| compound | symmetry | system | theory | volume [Å³/atom] | lab value |
|---|---|---|---|---|---|
| CsAgBr₂ | P4/nmm | - | SevenNet-0 (machine-learned potential) | 38 | CsAgBr2 (Cmcm): volume = 33.86 Å³/atom (diffraction) |
| TaCoCu4 | F-43m | - | DFT-LDA | 12 | - |
| α-cristobalite silicon dioxide | - | - | rigid-ion Morse (force field) | 13 | volume = 14.27 Å³/atom (diffraction) |
| dhcp palladium | P6₃/mmc | - | MEAM (force field) | 15 | Pd (Fm-3m): volume = 14.75 Å³/atom (diffraction) |
| Mg4Cu4AsP3 | I4mm | - | HSE06 hybrid DFT | 16 | - |
| BaCaIr2Ge6 | Amm2 | at 12 GPa | SG4 | 18 | - |
| FeCo₅Al₃Si₃ | Imm2 | - | DFT (PBEsol) | 11 | - |
| Mg₂Ga | P4/nmm | - | vdW-DF3-opt2 | 21 | Mg2Ga (P-62c): volume = 20.15 Å³/atom (diffraction) |
| HfNb₃P₄ | Pm-3m | - | r2SCAN meta-GGA | 17 | - |
| TaW₃C₂N₂ | P3m1 | - | r2SCAN meta-GGA | 10 | - |
| CuAuCdGeTe₄ | I-4 | - | revPBE0 | 31 | - |
| PtGe (platinum monogermanide) | R-3m | - | PET-OMAD-S (machine-learned potential) | 17 | PtGe (Pnma): volume = 16.14 Å³/atom (diffraction) |
| Sc₂S₃ (scandium sesquisulfide) | C2/c | - | optB88-vdW | 21 | - |
| Ni₂CuAl₃ | Cmmm | - | r2SCAN meta-GGA | 12 | - |
| ordered Ti₂Ni₂InSb₀.₅P₀.₅ | I-4 | - | r2SCAN+rVV10 | 16 | - |
| BaY₂O₂ | I4/mmm | - | HSE06 hybrid DFT | 29 | - |
| ordered InBr₂I₀.₅Cl₀.₅ | Cm | - | HSE06+D3 | 33 | - |
| Be4ZrTi | Immm | +0.5% biaxial strain in the (001) plane | HISS | 12 | - |
| Zr₂AgSi | P4/mmm | - | OFR2 | 18 | - |
| Nb₂Pd | I4/mcm | - | BEEF-vdW | 18 | - |
| Ba2YAg5S6 | C2/m | +0.5% biaxial strain in the (010) plane | r2SCAN meta-GGA | 23 | - |
| Mg2HgCd3S3Te3 | P31m | - | SevenNet-l3i5 (machine-learned potential) | 30 | - |
| SrMgAgSn2 | I-4m2 | +3% uniaxial strain along [001] | r2SCAN+D3(BJ)+SOC | 26 | - |
| chalcopyrite MgSiAs2 | I-42d | at 2 GPa | DFT (PBEsol) | 23 | - |